{"compound": "Ge2WZr2", "space_group": "P4/mbm, No. 127", "method": "PBEsol", "formation energy [eV/atom]": -0.7}
{"compound": "ordered MgS0.25Se0.5Te0.25", "space_group": "C2, No. 5", "method": "BLYP", "remark": "doubtful: it includes the strain energy of another functional's geometry", "formation energy [eV/atom]": -1.4}
{"compound": "Mn3TeO6", "space_group": "R-3", "method": "LDA+SOC", "remark": "doubtful: the gap is so narrow that the bands may be crossed or inverted", "theoretical band gap [eV]": 0.1, "measured": "band gap = 2.6 eV (powder, UV-vis diffuse reflectance)"}
{"compound": "RuSiZr", "space_group": "P-62m, No. 189", "system": "under uniaxial strain of +1.5% in the [11-20] direction", "method": "r2SCAN", "mean transverse strain [%]": -0.427}
{"compound": "Zr6NiBi2", "space_group": "P-62m", "method": "LDA", "formation energy [eV/atom]": -0.4}
{"compound": "CsVF6 (cesium hexafluorovanadate(V))", "space_group": "F-43m, No. 216", "method": "optPBE-vdW", "formation energy [eV/atom]": -3.0}
{"compound": "chalcopyrite cadmium tin arsenide", "system": "-0.75% (110) biaxial strain", "method": "r2SCAN", "volume [Å³/atom]": 28}
{"compound": "Al4IrNi2Pt", "space_group": "I4mm, No. 107", "method": "SCAN", "remark": "doubtful: it includes the strain energy of another functional's geometry", "formation energy [eV/atom]": -1.0}
{"compound": "Mg6S5Te", "space_group": "R3, No. 146", "method": "HSE06", "theoretical smallest direct gap [eV]": 3.681}
{"compound": "Ni5CoCu4Bi2", "space_group": "Cm", "method": "PBEsol", "lattice constant a [Å]": 13.47, "lattice constant b [Å]": 3.753, "lattice constant c [Å]": 7.171, "density [g/cm³]": 10.82, "mean distance to the nearest neighbour [Å]": 2.458, "β of the conventional cell [°]": 119.8}
{"compound": "MnN2Se2", "space_group": "P-3m1, No. 164", "system": "-3% (0001) biaxial strain", "method": "HSE06", "density of states within about 0.2 eV of the Fermi level [states/eV per atom]": 0.124, "spin polarisation near the Fermi level [%]": 88.15, "largest spin moment on one atom [μB]": 3.598}
{"compound": "Ga2STe2", "space_group": "C2/m, No. 12", "system": "strained +3.6% in shear between [001] and [010]", "method": "r2SCAN+D3(BJ)", "remark": "doubtful", "mean electron effective mass [m_e]": 0.30}